When unstrained Cd2ZnSe3 (alloy, P63mc) is measured, the band gap is 1.99 eV (295 K, photoluminescence). Cd2ZnSe3 (space group I-4m2) (-2% biaxial strain in the (001) plane) was studied in PBE0@PBE, where its calculated band gap equals 2.15 eV.

Within PBE, cubic AlGa3Sb4 (space group P-43m) (-2.4% biaxial strain in the (110) plane) is found to have a volume of 29.1 Å³ per atom.

Within r2SCAN, KBiHf2O6 (space group P4/mmm) is found to have a shear modulus (Hill average) of 93.56 GPa, a Young's modulus (Hill average) of 239.3 GPa, an elastic constant C11 of 330.3 GPa, an elastic constant C12 of 83.57 GPa and an elastic constant C13 of 105.0 GPa.

Within SevenNet-0+D3(BJ) (machine-learned potential), trigonal Sn2SSe3 (space group P3m1) (at 6 GPa) is found to have a volume of 21.8 Å³ per atom.

rhombohedral W2CSi (space group R-3m) was studied in SCAN, where its density of states within about 0.2 eV of the Fermi level equals 0.517 states/eV per atom and its mean Fermi velocity equals 5.339 10⁵ m/s.

Within PBEsol, tetragonal Al5P4As (space group I-4) is found to have a static dielectric constant of 10.7.

cubic Laves phase Au2Pb (+3.6% biaxial strain in the (110) plane, other dimensions held) was studied in SevenNet-0 (machine-learned potential), where its energy relative to the unstrained cell equals 25.88 meV/atom and its mean in-plane stress, positive in tension equals 4.549 GPa.

Within PBEsol, orthorhombic Ge3SiO8 (space group Cmmm) (+2% biaxial strain in the (001) plane) is found to have a longest distance from Ge to its first shell of neighbours of 1.971 Å and a strain normal to the (001) plane of -1.102 %.

Experimentally, unstrained AlN (P63mc) has a volume of 10.43 Å³/atom (diffraction). AlN (space group F-43m) (+0.8% uniaxial strain along [111]) was studied in MACE-MPA-0 (machine-learned potential), where its volume equals 10.8 Å³ per atom.

hexagonal Cs2Pt (space group P63/mmc) was studied in PET-OMat-S (machine-learned potential), where its volume equals 40.7 Å³ per atom.

Within PBE, CuGaO2 (space group R3m) is found to have a density of states within about 0.2 eV of the Fermi level of 0.357 states/eV per atom.

Within rigid-ion Morse (force field), orthorhombic MgZnGeO4 (space group Imma) (+2% uniaxial strain along [100]) is found to have a volume of 10.4 Å³ per atom.

tetragonal Ni11Ge2Te4 (space group P4mm) (+1% biaxial strain in the (001) plane) was studied in rVV10, where its density of states within about 0.4 eV of the Fermi level equals 0.746 states/eV per atom, its energy relative to the unstrained cell equals 0.854 meV/atom and its mean in-plane stress, positive in tension equals 0.629 GPa.

In experiments on AlH3 (R-3c), the optical gap is 3.72 eV (powder, UV-vis diffuse reflectance absorption edge). AlH3 (space group R-3c) was studied in PW91, where its calculated band gap equals 2.24 eV.

Within PBE+D3(BJ), trigonal InGa3S4 (space group P3m1) is found to have an electron effective mass of 0.18 electron masses.

Within PBE, tetragonal Hf3ZrO8 (space group P-42m) is found to have a volume of 11.2 Å³ per atom.

tetragonal HfSnO4 (space group P-4m2) was studied in PBE, where its density equals 8.591 g/cm³, its mean distance to the nearest neighbour equals 2.050 Å, its lattice constant a equals 3.594 Å, its lattice constant c equals 5.404 Å and its mean distance from the Sn site to its 4 nearest neighbours equals 2.061 Å.

Within PBEsol, K3LiCr2O8 (space group P-3m1) is found to have a volume of 14.6 Å³ per atom.

CdMg4S3Se2 (space group R3m) was studied in r2SCAN, where its electron effective mass equals 0.26 electron masses.

In the lab, PbTe (Fm-3m) shows a density of 8.25 g/cm³ (NaCl type, X-ray density from lattice constant) and a = 6.462 Å (rocksalt, 300 K). Within PBEsol, B1 PbTe is found to have a density of 8.344 g/cm³, a mean distance to the nearest neighbour of 3.218 Å, a lattice constant a of 6.435 Å and a mean distance from the Pb site to its 6 nearest neighbours of 3.218 Å.

Within PW91, rhombohedral Hg2SeTe (space group R3m) (at 3 GPa) is found to have a calculated band gap of 0.00 eV.

Within PBE, tetragonal WS3 (space group P4/ncc) is found to have a formation energy of -0.32 eV per atom.

Y3CCl5 (space group P-62m) was studied in AM05 (remark: doubtful), where its hole mass (harmonic mean over directions) equals 0.538 m_e.

Within PBE+D3(BJ), monoclinic NbWS4 (space group Cm) is found to have a shortest distance from S to its first shell of neighbours of 2.406 Å and a longest distance from S to its first shell of neighbours of 2.465 Å.

SnSiC2 (space group P63mc) (-0.75% uniaxial strain along [11-20]) was studied in LDA, where its electron effective mass equals 0.36 electron masses.

Within LAK, a two-dimensional crystal of AgInI2 (-1.6% uniaxial strain along a shortest lattice vector) (remark: doubtful) is found to have a hole mass (harmonic mean over directions) of 0.855 m_e.

In the lab, Ge (P63/mmc) shows a highest zone-centre phonon of 299 cm⁻¹ (4-layer polytype, powder, Raman). hexagonal-diamond Ge (space group P63/mmc) was studied in r2SCAN (remark: without LO-TO splitting), where its highest zone-center phonon equals 299 cm⁻¹.

Within PBE, monoclinic Sn2STe (space group Cm) (-3% uniaxial strain along [100], other dimensions held) is found to have an energy relative to the unstrained cell of 4.867 meV/atom and a uniaxial stress, positive in tension of -1.189 GPa.

Within PBE, tetragonal B2Te5 (space group I4/m) is found to have a shear modulus (Hill average) of 19.51 GPa, a Young's modulus (Hill average) of 44.28 GPa, an elastic constant C11 of 47.02 GPa, an elastic constant C12 of -10.77 GPa and an elastic constant C13 of 8.72 GPa.

monoclinic Mg2GeSiN4 (space group Pc) was studied in LDA, where its bulk modulus equals 177 GPa.

monoclinic MgGeN2 (space group P21/c) was studied in PBEsol, where its electron effective mass equals 0.24 electron masses.

In experiments on PbZrO3 (Pbam), the volume is 14.27 Å³/atom (100 K, diffraction). Within PBE, cubic PbZrO3 (space group Pm-3m) is found to have a volume of 14.8 Å³ per atom.